DFT results

V5Ga3Al (P63/mcm) | DFT (PBE) | unit-cell parameter a 7.566 Å | lattice parameter c 5.146 Å
Hf3NbO8 (P-4m2) | DFT (PBEsol) | unit-cell parameter a 3.548 Å | lattice parameter c 10.17 Å | crystal density 9.813 g/cm³ | ⟨d_NN⟩ 2.052 Å
SnLi2F6 (P-31m), -0.5% [11-20] uniaxial strain | DFT (PBE) | unit-cell parameter a 5.043 Å | lattice parameter c 4.637 Å | crystal density 4.021 g/cm³ | ⟨d_NN⟩ 2.017 Å | smallest first-neighbour distance of lithium 2.047 Å | d_max from Li to its first coordination shell 2.059 Å [expt.: unstrained SnLi2F6 (α, Li2ZrF6 type, P-31m): a = 4.95, c = 4.56 Å (low-temperature phase)]
ZnCdMg2O4 (P3m1) | DFT (PBEsol) | unit-cell parameter a 3.325 Å | lattice parameter c 10.78 Å | crystal density 4.673 g/cm³ | ⟨d_NN⟩ 1.993 Å | smallest first-neighbour distance of magnesium 1.963 Å | d_max from Mg to its first coordination shell 1.999 Å
FePtGeSi (P21) | DFT (PBE) (remark: doubtful) | unit-cell parameter a 4.725 Å | lattice parameter b 4.638 Å | lattice parameter c 5.172 Å | crystal density 10.31 g/cm³ | ⟨d_NN⟩ 2.344 Å | conventional-cell β 91.23 degrees
HfZrN2 (P4/nmm), -2.4% biaxial strain in the (110) plane | DFT (PBEsol) | unit-cell parameter a 3.173 Å | lattice parameter c 17.70 Å | crystal density 11.10 g/cm³ | ⟨d_NN⟩ 2.193 Å | smallest first-neighbour distance of zirconium 2.205 Å | d_max from Zr to its first coordination shell 2.283 Å
VTiO4 (Cmmm) | DFT (PBE) | unit-cell parameter a 6.518 Å | lattice parameter b 6.578 Å | lattice parameter c 2.906 Å | crystal density 4.340 g/cm³ | ⟨d_NN⟩ 1.937 Å
MoTi3Si3Ge (Pm), (001) in-plane biaxial strain of +2% | DFT (PBEsol) | unit-cell parameter a 4.535 Å | lattice parameter b 3.562 Å | lattice parameter c 7.398 Å | crystal density 5.511 g/cm³ | ⟨d_NN⟩ 2.550 Å | smallest first-neighbour distance of titanium 2.509 Å
MoOF2 (P4/mmm), under an applied pressure of 3 GPa | DFT-LDA (remark: doubtful) | unit-cell parameter a 3.948 Å | lattice parameter c 3.710 Å | ⟨d_NN⟩ 1.915 Å | ⟨d_NN⟩ (Mo site, 6-fold coordination) 1.935 Å
rock salt LiH, +1% [111] uniaxial strain | DFT (PBE) | unit-cell parameter a 4.014 Å | crystal density 0.816 g/cm³ | ⟨d_NN⟩ 2.007 Å | smallest first-neighbour distance of hydrogen 2.007 Å | d_max from H to its first coordination shell 2.007 Å | average lateral strain -0.033 % [expt.: unstrained LiH (Fm-3m): density 783 kg/m³ (298 K, 7Li isotope); unstrained LiH (rock salt, Fm-3m): a = 4.085 Å (X-ray diffraction)]
hexagonal close-packed La, (0001) in-plane biaxial strain of +0.8% | DFT (PBEsol) | unit-cell parameter a 3.696 Å | lattice parameter c 5.900 Å | crystal density 6.611 g/cm³ | ⟨d_NN⟩ 3.641 Å | smallest first-neighbour distance of lanthanum 3.641 Å | d_max from La to its first coordination shell 3.696 Å [expt.: unstrained La (hexagonal close-packed, P63/mmc): density 6.17 g/cm³ (293 K)]
Ba6EuF12Cl2 (P-6) | PBE+U | unit-cell parameter a 10.64 Å | lattice parameter c 4.189 Å [expt.: a = 10.593, c = 4.164 Å (diffraction)]
GeSi3O8 (C2/m) | DFT (PBE) | unit-cell parameter a 8.583 Å | lattice parameter b 5.495 Å | lattice parameter c 4.303 Å | crystal density 4.661 g/cm³ | ⟨d_NN⟩ 1.787 Å | conventional-cell β 90.50 degrees
Zr2SrBaO6 (Amm2) | DFT (PBEsol) | unit-cell parameter a 8.297 Å | lattice parameter b 5.870 Å | lattice parameter c 5.883 Å | crystal density 5.835 g/cm³ | ⟨d_NN⟩ 2.208 Å
cubic AlLaO3 (Pm-3m) | DFT (PBEsol) | unit-cell parameter a 3.771 Å | crystal density 6.622 g/cm³ | ⟨d_NN⟩ 2.042 Å [expt.: a = 3.79 Å (perovskite, cubic perovskite cell); AlLaO3 (perovskite, R-3c): density 6.532 g/cm³ (from unit-cell volume)]
La2MnAlO6 (P4/mmm), at 8 GPa | DFT (PBE) | unit-cell parameter a 3.814 Å | lattice parameter c 7.569 Å | crystal density 6.872 g/cm³ | ⟨d_NN⟩ 2.046 Å | smallest first-neighbour distance of aluminum 1.852 Å | d_max from Al to its first coordination shell 1.907 Å